Calculated properties

compound; symmetry; observed; functional; remark; enthalpy of formation [eV per atom]
intermetallic ZrTaIr₂; Pm; -; HSE06; -; -0.88
barium zinc oxide (Ba₂ZnO₃); Immm; -; MACE-MPA-0 (machine-learned potential); -; -2.21
AgIn4AlSe8; P-42m; -; LDA; -; -0.52
strontium magnesium oxide (SrMgO₂); P3₁21; -; r²SCAN+rVV10; -; -2.89
NiAs-type AuSn; -; formation enthalpy -30.8 kJ/mol (solution calorimetry); MACE-MPA-0 (machine-learned potential); -; -0.18
tantalum zirconium boride (TaZrB₄); P6/mmm; -; HSE06; doubtful: it includes the strain energy of another functional's geometry; -0.93
Ti2PdZn; I4/mmm; -; PET-OMat-S (machine-learned potential); -; -0.35
tin tungsten sulfide (SnWS₄); P-6m2; -; HSE06+D3(BJ); -; -0.53
cesium potassium oxide (CsKO₂); C2/c; -; PBEsol; -; -1.08
Cs₃HF₂; P-3m1; -; LAK; doubtful: it includes the strain energy of another functional's geometry; -2.07
pyrite-type MgTe₂; -; -; r²SCAN; -; -0.71
Sn5Pb4Si3; P3m1; -; LDA; -; 0.29
hafnium tungsten gallium carbide (HfWGaC); P-3m1; -; MS1; doubtful: it includes the strain energy of another functional's geometry; -0.33
intermetallic Ti₃W₅; Cmmm; -; HSE06; -; 0.09
ZrTiPd; P4/nmm; -; HSE06; -; -0.51
intermetallic ZrRuIr₆; P4/mmm; -; HSE06; -; -0.39
AgTaO3; R-3c; -; SevenNet-l3i5+D3(BJ) (machine-learned potential); -; -2.01
NaAuC2; P4/mmm; -; PET-MAD-S 1.6 (machine-learned potential); -; 0.15
CdZn2SSe2; Imm2; -; PET-OMat-S+D3(BJ) (machine-learned potential); -; -0.67
Ag₄C₂S₃O₃; Pm; -; HSE06; doubtful: it includes the strain energy of another functional's geometry; -0.39
calcium lead antimonide (Ca₂PbSb₂); Immm; -; HSE06; -; -0.73
lead magnesium sulfide (Pb₃MgS₄); R-3m; -; LDA; -; -0.91
NbMoCN; R3m; -; r²SCAN; -; -0.54
sodium tin nitride (NaSnN); P6₃mc; -; rev-vdW-DF2; -; -0.18
MoNi2Al3; P4/mmm; -; r²SCAN; -; -0.49
copper aluminum gallium oxide (Cu₂AlGa₃O₈); R-3m; -; PBEsol; -; -1.69
intermetallic Au₂Zn; Cmc2₁; -; HSE06; -; -0.15
magnesium mercury beryllium sulfide (MgHg₂Be₃S₆); Cm; -; PBEsol; -; -0.80
intermetallic Ta₂WAl₃; R-3m; -; HSE06; -; -0.23
tin platinum sulfide (SnPt₂S₆); C2/m; -; LDA; doubtful: it includes the strain energy of another functional's geometry; -0.60
Al₅P₄Sb; I-4m2; -; PET-OMAD-S (machine-learned potential); -; -0.45
intermetallic WGa₃; Pmm2; -; MACE-MPA-0 (machine-learned potential); -; 0.13